Al2As3In4P3 (R3) by PET-OMAD-S (machine-learned potential) → mean atomic volume 25 A^3/atom
Ba2BiO6Sc (R-3) by MACE-MPA-0 (machine-learned potential) → mean atomic volume 15 A^3/atom
C4MoTi2Zr2 (Cm) by r2SCAN → mean atomic volume 13 A^3/atom
AgAu3Hf (Amm2) by LDA → mean atomic volume 17 A^3/atom
CsRbIn2Br4 (C2) by PBEsol → mean atomic volume 39 A^3/atom
AlCoHf (P-62m) by r²SCAN+rVV10 → mean atomic volume 15 A^3/atom
SZO (SrZrO3) (Imma) by rigid-ion Morse (force field) → mean atomic volume 14 A^3/atom; vs experiment: SrZrO3 (Pnma): volume 13.79 Å³/atom (diffraction)
Ca3CuRh (Pmmn) by PET-OMat-S (machine-learned potential) → mean atomic volume 25 A^3/atom